With r2SCAN+rVV10, we obtain for hexagonal BiPdLa in #194 a theoretical energy band gap of 0.00 eV. Measurements on BiPdLa (F-43m) find a band gap of 0.05 eV (polycrystal, thermal activation of resistivity above room temperature).
With HSE06, we obtain for rhombohedral Tl2CaC2O6 in #166 a theoretical energy band gap of 4.94 eV.
With HSEsol, we obtain for FrTaCl6 in P63mc a theoretical energy band gap of 4.17 eV.
Calculations on Ra2MgUO6 in Fm-3m with HSE06 yield a theoretical energy band gap of 3.93 eV.
With r²SCAN, we obtain for orthorhombic NiZrSb in #62 a theoretical energy band gap of 0.00 eV.
With HSE06, we obtain for monoclinic MoVLiO6 in #8 a theoretical energy band gap of 4.19 eV.
Calculations on U5BN4 in I4/m with r²SCAN yield a theoretical energy band gap of 0.00 eV.
With HSE06, we obtain for monoclinic AuLi3K2O4 in #12 a theoretical energy band gap of 3.95 eV.
Calculations on orthorhombic potassium hydroxide in #36 with HSE06 yield a theoretical energy band gap of 5.60 eV.
With HSE06, we obtain for tetragonal Cd2CsPCl2 in #115 a theoretical energy band gap of 2.28 eV.
Calculations on half-Heusler CaLiAs (start: HSE06) with GW (G₀W₀@HSE06) yield a theoretical energy band gap of 3.09 eV.
With r²SCAN, we obtain for Na3Co2O4 in C2/c a theoretical energy band gap of 0.42 eV.
Calculations on triclinic AgTlF6 in #2 with HSE06 yield a theoretical energy band gap of 2.76 eV.
With HSE06, we obtain for orthorhombic strontium germanate in #63 a theoretical energy band gap of 5.00 eV. In experiments on SrGeO3 (cubic perovskite, Pm-3m), the band gap is 2.7 eV.
With HSE06, we obtain for orthorhombic PbBa2 in #62 a theoretical energy band gap of 0.38 eV.
Calculations on trigonal Sc2CICl in #156 with r2SCAN+rVV10 yield a theoretical energy band gap of 0.19 eV.